Calculated properties

CdTcO4 in No. 15; DFT (r2SCAN); volume: 12.2 Å³ per atom
FeRh in No. 166; DFT (r2SCAN); volume: 13.1 Å³ per atom [experimental value: FeRh (Pm-3m): volume = 13.41 Å³/atom (diffraction)]
SmNiAs in No. 187; DFT (r2SCAN); volume: 19.0 Å³ per atom
LiYb2Fe2N3 in No. 15; DFT (r2SCAN); volume: 12.8 Å³ per atom
MgFe6As4 in No. 187; DFT (r2SCAN); volume: 14.3 Å³ per atom
C7H6Cl2N2O in P21/c; r2SCAN+rVV10; volume: 11.2 Å³ per atom
Cs2LuP2S7 in No. 5; r2SCAN+rVV10; volume: 26.5 Å³ per atom
Hg2Cd in No. 139; DFT (r2SCAN); volume: 23.9 Å³ per atom
Nb6MnGa in No. 200; DFT (r2SCAN); volume: 17.2 Å³ per atom
SrMg2PtSn in No. 107; DFT (r2SCAN); volume: 24.8 Å³ per atom
K3Ag2Cl6 in No. 139; r2SCAN+rVV10; volume: 27.7 Å³ per atom
LaPdAu2Zn2 in No. 65; DFT (r2SCAN); volume: 19.2 Å³ per atom
Ca3Ni3Ge in No. 63; DFT (r2SCAN); volume: 19.6 Å³ per atom
V5CoIr4 in No. 123; DFT (r2SCAN); volume: 13.4 Å³ per atom
BiVS2 in No. 2; DFT (r2SCAN); volume: 21.8 Å³ per atom
RbCeF4 in No. 62; r2SCAN+U; volume: 16.5 Å³ per atom
C9H10O2 in P21; r2SCAN+rVV10; volume: 8.8 Å³ per atom [experimental value: volume = 9.37 Å³/atom (173 K, diffraction)]
Ba2Mg4Ga3Al in No. 115; DFT (r2SCAN); volume: 26.4 Å³ per atom
La3PdGe3 in No. 12; DFT (r2SCAN); volume: 25.4 Å³ per atom
Li3Mn2TaS6 in No. 12; DFT (r2SCAN); volume: 17.1 Å³ per atom
Cs2Tb2NpSe6 in No. 12; r2SCAN+rVV10; volume: 34.6 Å³ per atom
La3Ge5 in P-62c; DFT (r2SCAN); volume: 24.9 Å³ per atom
NaLi2RhCl6 in No. 146; DFT (r2SCAN); volume: 20.4 Å³ per atom
Sc6Fe2Te in Immm; DFT (r2SCAN); volume: 21.1 Å³ per atom
Cs2SiTeSe2 in No. 12; r2SCAN+rVV10; volume: 38.5 Å³ per atom
AgPSe3 in No. 14; r2SCAN+rVV10; volume: 23.5 Å³ per atom
Pb7SBr12 in R-3; r2SCAN+rVV10; volume: 35.8 Å³ per atom
Ni4RhPd4 in No. 139; DFT (r2SCAN); volume: 13.1 Å³ per atom
NbRu in No. 51; DFT (r2SCAN); volume: 15.8 Å³ per atom [experimental value: NbRu (P4/mmm): volume = 15.88 Å³/atom (diffraction)]
TlPb2BrF4 in No. 123; DFT (r2SCAN); volume: 21.5 Å³ per atom
Ac5Np2O12 in No. 1; r2SCAN+U; volume: 18.4 Å³ per atom
Ca5MnCl12 in No. 12; r2SCAN+U+rVV10; volume: 26.6 Å³ per atom